PdHgF₆ (space group R3̄) | DFT-r2SCAN | E_form: -1.54 eV atom⁻¹
ordered Mg₀.₅Hg₀.₅S (space group P3m1) | DFT-PBEsol | E_form: -0.80 eV atom⁻¹
GeBi₂Te₄ (space group I4̄m2) | DFT (LDA) (remark: doubtful: it includes the strain energy of another functional's geometry) | E_form: -0.03 eV atom⁻¹; vs observed: GeBi2Te4 (R-3m): formation enthalpy = -149.8 kJ/mol (powder, 298 K, EMF of concentration cells)
VRuMn₂ (space group P4/mmm) | PET-OMat-S (machine-learned potential) (remark: not the ground state) | E_form: -0.03 eV atom⁻¹
Pd₂Si (space group P6̄2m), +1.5% strain along [112̄0], no Poisson relaxation | TM | D(E) averaged from about 0.2 eV below to about 0.2 eV above E_F: 0.214 states/eV per atom
Ag3BiSe4 (space group P-43m) | PET-MAD-S 1.6 (machine-learned potential) (remark: without LO-TO splitting) | top zone-centre optical mode: 164 cm⁻¹
BaCuAsF (space group P4/nmm) | TM | D(E) averaged from about 0.2 eV below to about 0.2 eV above E_F: 0.358 states/eV per atom
rock-salt HgS (space group Fm-3m) | PET-MAD-S 1.6 (machine-learned potential) (remark: doubtful: it includes the strain energy of another functional's geometry) | E_form: -0.08 eV atom⁻¹; vs observed: HgS (cinnabar, P3121): formation enthalpy = -13.9 kcal/mol (298 K)
Sc₄ZrS (space group C2/c) | DFT-r2SCAN | minimum distance from S to its nearest neighbors: 2.479 Å | distance from sulfur to the furthest atom in its first coordination sphere: 2.547 Å
YSe₂ (space group P4₂/mnm) | DFT-r2SCAN | D(E) averaged from about 0.2 eV below to about 0.2 eV above E_F: 1.162 states/eV per atom
VMn2 (space group Fd-3m) | DFT (LDA) | D(E) averaged from about 0.2 eV below to about 0.2 eV above E_F: 1.782 states/eV per atom
Ag₄SiGeS₆ (space group P1), -2% uniaxial deformation along [100] | DFT-r2SCAN | distance from sulfur to the furthest atom in its first coordination sphere: 2.638 Å | strain averaged over the two transverse directions: 0.679 %
La₄NiPdN₄ (space group Cmmm), ε_biax = +2.4% in the (001) plane | PET-OMat-S (machine-learned potential) | atomic volume: 18.1 A^3/atom
FeTeCl₇ (space group P1), under 2 GPa pressure | r2SCAN+D3(BJ) | length of lattice vector a: 6.192 Å | lattice parameter b: 7.996 Å | lattice parameter c: 9.434 Å | calculated density: 3.173 g/cm³ | average nearest-neighbor distance: 2.239 Å | minimum distance from Cl to its nearest neighbors: 2.126 Å; vs observed: FeTeCl7 (P1): a = 6.539, b = 8.388, c = 9.966 Å (X-ray diffraction, on the paper's own axes)
BiAsSe₂Te (space group R3̄m) | mBEEF | harmonic mean of the directional hole effective masses: 0.516 m₀
C₅H₈NO₃PS (space group P2₁/c) | r2SCAN+D3(BJ) (remark: doubtful) | harmonic mean of the directional hole effective masses: 4.892 m₀
ordered InP₀.₂As₀.₈ (space group Imm2), ε_biax = +0.75% in the (100) plane | vdW-DF-cx | strain energy: 1.060 meV/atom | mean in-plane stress (negative in compression): 0.787 GPa
NbSn2S6 (space group P-31m) | rev-vdW-DF2 | E_form: -0.67 eV atom⁻¹
CuO (space group R3m), ε_biax = +0.8% in the (0001) plane | WC | D(E) averaged from about 0.2 eV below to about 0.2 eV above E_F: 1.192 states/eV per atom
Zr₂HfWN₄ (space group C2/m) | SevenNet-l3i5 (machine-learned potential) | lowest Γ-point phonon frequency excluding acoustic modes (imaginary reported as negative): -85.73 cm⁻¹
InB₃NP₃ (space group Pm), in the GaB₃NP₃ lattice | revTPSS | D(E) averaged from about 0.2 eV below to about 0.2 eV above E_F: 0.162 states/eV per atom
Ce₂Se₂BrCl (space group P4̄m2), +2% uniaxial deformation along [001] | OFR2 (remark: doubtful: the average over energy may be far from the value at the Fermi level itself, and can even change the other way) | D(E) averaged from about 0.2 eV below to about 0.2 eV above E_F: 1.752 states/eV per atom
Ga₂AlN₂P (space group Imm2) | PET-MAD-S 1.6 (machine-learned potential) | B_0: 142 GPa
CO₂-III (space group Cmce), under 4 GPa pressure | HSE06+D3 (remark: without LO-TO splitting) | top zone-centre optical mode: 2472 cm⁻¹; vs observed: CO2 (alpha-CO2 (cubic), Pa-3): highest zone-centre phonon = 2344 cm⁻¹ (film, 65 K, infrared transmission spectroscopy)